First-principles data

As measured, ZnSe (F-43m) has a formation enthalpy of -163 kJ/mol (298 K). When zinc blende ZnSe (F-43m, no. 216) is calculated with r²SCAN-L, the energy of formation is -0.80 eV/atom.
We ran r²SCAN-L on defect chalcopyrite Ga<sub>2</sub>HgSe<sub>4</sub> (I-4, no. 82) and found that its volume is 26.4 Å³/atom.
Experimentally, BaB6 (Pm-3m) has a volume of 11.11 Å³/atom (diffraction). We ran SCAN on BaB6 (Pm-3m) and found that its volume is 11.0 Å³/atom.
Experiment gives FeGa3 (P42/mnm) a = 6.265, c = 6.557 Å (powder X-ray diffraction with Si internal standard). We ran HSE06 on FeGa3 (P42/mnm) and found that its lattice constant a is 6.188 Å and its lattice constant c is 6.461 Å.
When monoclinic WZnO<sub>4</sub> is calculated with RPBE (remark: it relaxed far from the starting structure; the highest of several in any direction), the LO phonon at Γ is 878 cm⁻¹.
We ran rev-vdW-DF2 on Ta<sub>5</sub>Ge<sub>3</sub> (I4/mcm, no. 140) and found that its volume is 16.5 Å³/atom.
As measured, ZnYCsSe3 (Cmcm) has a = 4.141, b = 15.815, c = 10.928 Å (153 K, diffraction, on the paper's own axes). We ran r²SCAN on ZnYCsSe<sub>3</sub> (Cmcm, no. 63) and found that its lattice constant a is 4.157 Å, its lattice constant b is 16.058 Å and its lattice constant c is 10.980 Å.
When MgTe2O5 (Pbcn) is calculated with PBE+D3, the calculated least direct gap is 2.38 eV.